DFT results

## GeBi2Te4, Ti_Bi center (site 2 of 2) in a sheet, 1 in 8
PBEsol results
lattice parameter a: 4.232 angstrom
geometric thickness (center to center of the outermost atoms): 11.14 angstrom
mean distance between the dopant and its 6 nearest neighbours: 2.821 angstrom
change in the in-plane area per atom: -1.130 %

## zinc-blende ZnS, In_Zn center, 1 in 16
r²SCAN results
lattice parameter a: 5.440 angstrom
mean distance between the dopant and its 4 nearest neighbours: 2.622 angstrom
ΔV/V (per-atom volumes): 3.119 %

## YNi5 (P6/mmm), Ca substituting for Y, 1 in 6
PBE results
lattice parameter a: 4.893 angstrom
unit cell dimension c: 3.958 angstrom
mean distance between the dopant and its 18 nearest neighbours: 3.051 angstrom
ΔV/V (per-atom volumes): 0.194 %

## W4S3Te5 (P3m1)
rVV10 results
lattice parameter a: 3.445 angstrom
unit cell dimension c: 27.10 angstrom

## TiSi2-type titanium digermanide
PBEsol results
lattice parameter a: 4.992 angstrom
lattice parameter b: 8.526 angstrom
unit cell dimension c: 8.732 angstrom
ρ_calc: 6.904 g/cm3
mean distance to the closest neighbouring atom: 2.609 angstrom
minimum nearest-neighbour distance: 2.609 angstrom
experimental value: a = 8.611, b = 5.031, c = 8.789 Å (powder XRD, on the paper's own axes), density = 6.69 g/cm³ (TiSi2 type, X-ray)

## HfTaNb2C4 (P4/mmm), Sn_Ta center, 1 in 4
PBEsol results
lattice parameter a: 4.502 angstrom
unit cell dimension c: 4.497 angstrom
mean distance between the dopant and its 6 nearest neighbours: 2.291 angstrom
ΔV/V (per-atom volumes): 1.281 %

## AlS (P63mc), Br substituting for S (site 1 of 4), 1 in 24
r²SCAN+D3(BJ) results
lattice parameter a: 3.555 angstrom
unit cell dimension c: 31.82 angstrom
mean distance between the dopant and its 3 nearest neighbours: 2.609 angstrom
ΔV/V (per-atom volumes): 0.220 %

## AgCuS (Pnma), P substituting for S, 1 in 8
r²SCAN results
lattice parameter a: 8.279 angstrom
lattice parameter b: 3.901 angstrom
unit cell dimension c: 6.716 angstrom
mean distance between the dopant and its 5 nearest neighbours: 2.331 angstrom
ΔV/V (per-atom volumes): 1.755 %